monoclinic RbMnSnBr₅ (C2/c, No. 15) by r2SCAN+U+rVV10 -> largest spin moment within a sphere 4.43 μB
orthorhombic Mg₃NiO₄ (Cmmm, No. 65) by r2SCAN+U -> largest spin moment within a sphere 1.69 μB
monoclinic SrBiMnSbO₆ (Pc, No. 7) by r2SCAN+U -> largest spin moment within a sphere 4.20 μB, best other order less best altermagnet -1.7 meV per magnetic atom
monoclinic Mn₂Pd₃Au₄ (C2/m, No. 12) by r2SCAN -> largest spin moment within a sphere 4.26 μB
orthorhombic Sr₃Fe₂O₅ (Immm, No. 71) by r2SCAN+U -> largest spin moment within a sphere 3.37 μB; vs measured: ordered moment 2.76 μB (for Fe, at 1.4 K, by neutron diffraction, on a powder)
CaMn2O6 (C2/m) by r2SCAN+U -> largest spin moment within a sphere 2.42 μB
cubic NbCoRhCu (F4̄3m, No. 216) by r2SCAN -> largest spin moment within a sphere 1.36 μB
Rb2PbPuO6 (R-3m) by r2SCAN -> largest spin moment within a sphere 1.24 μB
monoclinic CaNpBr₆ (C2/m, No. 12) by r2SCAN+rVV10 -> largest spin moment within a sphere 2.96 μB
Gd2O2Se (P-3m1) by r2SCAN -> largest spin moment within a sphere 6.86 μB
cubic MnTeS (F4̄3m, No. 216) by r2SCAN -> largest spin moment within a sphere 3.25 μB, best other order less best altermagnet -65 meV per magnetic atom
Mg6NiCoO8 (P4/mmm) by r2SCAN+U -> largest spin moment within a sphere 2.58 μB
tetragonal TiCrRh₆ (P4/mmm, No. 123) by r2SCAN -> largest spin moment within a sphere 2.72 μB
tetragonal Ca₂Mn₂As₂N (I4/mmm, No. 139) by r2SCAN -> largest spin moment within a sphere 3.55 μB, best other order less best altermagnet -8.6 meV per magnetic atom
tetragonal CrPdAl₂ (P4/mmm, No. 123) by r2SCAN -> largest spin moment within a sphere 3.18 μB
tetragonal Sc₃MnCu₂ (P4/mmm, No. 123) by r2SCAN -> largest spin moment within a sphere 3.94 μB